DFT results

compound	symmetry	system	method	remark	result	observed
ordered Hg0.75Zn0.25Se0.75Te0.25	R3m	-	PET-OMAD-S (machine-learned potential)	-	bulk elastic modulus 49 GPa	-
CaAuAs	Amm2	-	AM05	-	DOS near E_F (about ±0.4 eV) 0.266 states/eV per atom	-
MoIr2Zn	P4/mmm	-	PBEsol	-	minimum optical phonon frequency ω_min at the Γ point (imaginary modes negative) 108.7 1/cm	-
silver hexathiohypodiphosphate	Imm2	-	MACE-MPA-0 (machine-learned potential)	-	bulk elastic modulus 52 GPa	-
ScIn5N6	P3m1	-	r2SCAN	without LO-TO splitting	top zone-centre optical mode 639 1/cm	-
La2ScInN4	P4/mmm	-	PET-MAD-S 1.6 (machine-learned potential)	without LO-TO splitting	top zone-centre optical mode 448 1/cm	-
3R-silver indium oxide	-	-	r2SCANh	-	theoretical bandgap energy 1.49 eV	band gap = 2.0 eV
Pb3SrTa2O9	P6_3/m	-	PBEsol	-	average high-frequency dielectric constant 5.291; orientationally averaged refractive index in the long-wavelength limit 2.300; refractive index difference n_e − n_o -0.417	-
Ir2CuAl6	P-3m1	-	rVV10	-	theoretical bandgap energy 0.00 eV	-
Li2GeSe3	Imm2	+2% biaxial strain in the (001) plane, other dimensions held	HSE06	-	minimum optical phonon frequency ω_min at the Γ point (imaginary modes negative) 58.37 1/cm	-
ordered MgZr0.5Ti1.5O5	Cm	-	SevenNet-0+D3(BJ) (machine-learned potential)	-	G_VRH 59.45 GPa; E_VRH 158.2 GPa; max. Γ phonon freq. (computed cell) 749.5 1/cm; energy of mixing ΔE_mix (reference states: MgTi2O5 and MgZr2O5, both in space group Cmcm) 17.91 meV per atom; Poisson's ratio (Hill) 0.330; aggregate compressional wave velocity V_P 7.831 km/s	-
bismuth oxysulfide	P-3m1	+1% biaxial strain in the (0001) plane	r2SCAN	-	minimum optical phonon frequency ω_min at the Γ point (imaginary modes negative) 64.57 1/cm	-
RbBiS2	R-3m	-	PET-OMat-S (machine-learned potential)	-	mean κ_lat (T = 300 K) 1.304 W/m·K; κ_L perpendicular to c at 300 K 1.444 W/m·K; lattice thermal conductivity κ_L along c at 300 K 1.025 W/m·K; Tr(κ_L)/3 at 300 K with zero isotopic mass variance 1.306 W/m·K	-
27R-silicon carbide	R3m	-3% uniaxial strain along [1-100]	MACE-MPA-0 (machine-learned potential)	-	cell volume per atom 10.4 Å³/atom	unstrained SiC (27-layer polytype, R3m): volume = 10.34 Å³/atom (diffraction)
ordered HfTe1.5Se0.5	Cm	-	HSEsol	doubtful: it includes the strain energy of another functional's geometry	energy of mixing ΔE_mix (reference states: HfSe2 and HfTe2, both in space group P-3m1) 5.850 meV per atom	-
OsO4	I-42m	-	LDA	-	minimum optical phonon frequency ω_min at the Γ point (imaginary modes negative) 124.8 1/cm	-